Computed values

Q: What does HSE06 give for Cd2Ge2AsP3 [C2]?
A: The theoretical smallest direct gap is 1.344 eV.

Task: estimate the AM05 result for ordered HgIn0.5Al0.5Br2 [P1, triclinic] (on the lattice of Hg2InAlCl4).
Answer: theoretical smallest direct gap 1.090 eV

Q: What does ωB97X give for ScGeTe3 [P-31m, trigonal]?
A: The theoretical smallest direct gap is 5.380 eV.

Q: What does PBEsol give for AgGaSe2O8 [C2/m, monoclinic] (remark: doubtful: two programs disagree under PBEsol)?
A: The theoretical smallest direct gap is 1.090 eV.

Measurements on GaS (3-layer polytype, R-3m) find a band gap of 2.55 eV (film, room-temperature photoluminescence).
Q: What does HSE06+D3(BJ) give for GaS [R-3m, rhombohedral] (-1.5% uniaxial strain along [0001])?
A: The theoretical smallest direct gap is 2.506 eV.

Q: What does HSE06 give for MgCN2 [P63/mmc, hexagonal]?
A: The theoretical smallest direct gap is 5.410 eV.

Task: estimate the r2SCAN result for Ag2TeI4 [I4/m, tetragonal].
Answer: theoretical smallest direct gap 1.797 eV

Q: What does HSE06 give for SrLaAuSTe2 [Cmcm] (-1.6% biaxial strain in the (001) plane)?
A: The theoretical smallest direct gap is 1.478 eV.

Task: estimate the HSE06 result for ordered Ga0.5Al0.5As0.75P0.25 [R3m, rhombohedral].
Answer: theoretical smallest direct gap 1.958 eV

Task: estimate the GW (G₀W₀@r²SCAN) result for RhPSe [P213, cubic].
Answer: theoretical smallest direct gap 2.142 eV

Q: What does PBEsol0 give for HfSn2S4Se2 [Cm, monoclinic]?
A: The theoretical smallest direct gap is 2.174 eV.

Q: What does GW (G₀W₀@PBE) give for LiBiS2 [R-3m, rhombohedral] (-0.75% biaxial strain in the (0001) plane)?
A: The theoretical smallest direct gap is 2.023 eV.

Task: estimate the HSE06 result for TiSiO4 [I-4, tetragonal].
Answer: theoretical smallest direct gap 6.121 eV

Q: What does DSH give for Li2Ba2ZrS5 [C2/m, monoclinic]?
A: The theoretical smallest direct gap is 2.827 eV.

Task: estimate the DD-RSH-CAM+SOC result for YGaO3 [R32, rhombohedral].
Answer: theoretical smallest direct gap 6.450 eV

Q: What does sX-LDA give for ordered In0.75Al0.25As0.75Sb0.25 [Pmm2, orthorhombic] (remark: doubtful: the gap is so narrow that the bands may be crossed or inverted)?
A: The theoretical smallest direct gap is 0.153 eV.